DFT results

We ran PBE+D4 on rhombohedral KLi6BiO6 (space group #166) (uniaxial [1-100] strain of +1.5%, laterally clamped) and found that its electron effective mass m* is 0.49 m0.
When tetragonal Ba2HfPbO6 (space group #123) (uniaxially strained by -2.4% along [001]) is calculated with DFT (r2SCAN), the electron effective mass m* is 0.23 m0.
When SnS2 (space group I4/m) is calculated with GLLB-SC, the electron effective mass m* is 0.21 m0.
We ran AM05 on B1 magnesia and found that its electron effective mass m* is 0.33 m0.
We ran rSCAN on Ga2AlSb3 (space group I-4m2) and found that its electron effective mass m* is 0.05 m0.
We ran DFT (LDA) on a freestanding sheet of GeCrTe3 (both in-plane lattice constants changed by +3.6%) and found that its electron effective mass m* is 0.67 m0.
We ran PBE+D3(BJ) on CuI (space group P3m1) (+1% biaxial strain in the (0001) plane) and found that its electron effective mass m* is 0.21 m0. Experimentally, unstrained CuI (F-43m) has an electron mass of 0.3 m_e (quoted handbook value).
When rhombohedral Y2Ga2AlN5 (space group #160) is calculated with DFT (LDA), the electron effective mass m* is 0.27 m0.
When In2Al5BN8 (space group P3m1) is calculated with DFT (PBE), the electron effective mass m* is 0.29 m0.
We ran DFT (LDA) on monoclinic YIn2AlN4 (space group #10) (remark: doubtful) and found that its electron effective mass m* is 0.14 m0.
We ran rVV10 on tetragonal ZnSn3O4 (space group #99) (remark: doubtful) and found that its electron effective mass m* is 0.73 m0.
When Zn6S5Se (space group P3m1) is calculated with PW91, the electron effective mass m* is 0.16 m0.
We ran DFT (r2SCAN) on cubic SrMgFeH6 (space group #216) and found that its electron effective mass m* is 0.99 m0.
We ran DFT (PBE) on tetragonal ordered HfGe0.5Si0.5O4 (space group #82) and found that its electron effective mass m* is 1.23 m0.
When orthorhombic KLaTi2O6 (space group #38) is calculated with PBEsol+U, the electron effective mass m* is 1.02 m0.
We ran GLLB-SC on monoclinic GaAlS3 (space group #9) (biaxial ε∥ = -0.75%, (001) plane) and found that its electron effective mass m* is 0.39 m0.
We ran DFT (PBEsol) on rhombohedral Li2BiSbO6 (space group #146) and found that its electron effective mass m* is 0.50 m0.
When rhombohedral ordered Cd0.5Zn0.5SnO3 (space group #146) (biaxial ε∥ = -2.4%, (0001) plane) is calculated with GLLB-SC, the electron effective mass m* is 0.24 m0.
We ran DFT (r2SCAN) on tetragonal ordered GaP0.5As0.5 (space group #115) (remark: doubtful) and found that its electron effective mass m* is 0.09 m0.
When VPO5 (space group C2/m) is calculated with DFT (PBEsol) (remark: doubtful), the electron effective mass m* is 4.09 m0.
When cubic Cs2RbAsBr6 (space group #225) (biaxial ε∥ = +1%, (001) plane) is calculated with DFT (r2SCAN), the electron effective mass m* is 0.54 m0.
When rhombohedral ordered YSc0.5Ga0.5N2 (space group #166) is calculated with DFT (r2SCAN), the electron effective mass m* is 0.33 m0.
When orthorhombic Ba2SrTi3O9 (space group #65) (biaxial ε∥ = +1%, (001) plane) is calculated with DFT (PBEsol), the electron effective mass m* is 0.57 m0.
When Sr2ScS3F (space group I4mm) (at 1.5 GPa) is calculated with revPBE (remark: doubtful), the electron effective mass m* is 0.38 m0.
We ran optB88-vdW on YPbAsI2 (space group P-6m2) (remark: doubtful) and found that its electron effective mass m* is 1.21 m0.
When monoclinic ordered PbSe0.25S0.25Te0.5 (space group #10) is calculated with DFT (r2SCAN) (remark: doubtful), the electron effective mass m* is 0.16 m0.
When orthorhombic ordered W0.5Mo0.5S2 (space group #51) is calculated with r2SCAN+rVV10, the electron effective mass m* is 0.61 m0.
When Sn3SiO8 (space group Cmmm) is calculated with DFT (PBE), the electron effective mass m* is 0.20 m0.
We ran PBE+D3(BJ) on monoclinic Ge2SiN4 (space group #9) and found that its electron effective mass m* is 0.30 m0.
We ran DFT (r2SCAN) on orthorhombic TiWO5 (space group #26) (remark: doubtful) and found that its electron effective mass m* is 0.98 m0.
We ran DFT (PBEsol) on tetragonal ordered CaHf0.5Zr0.5O3 (space group #123) and found that its electron effective mass m* is 0.50 m0.
We ran rev-vdW-DF2 on monoclinic LaTa3O9 (space group #12) (uniaxially strained by -1% along [010]) (remark: doubtful) and found that its electron effective mass m* is 0.47 m0.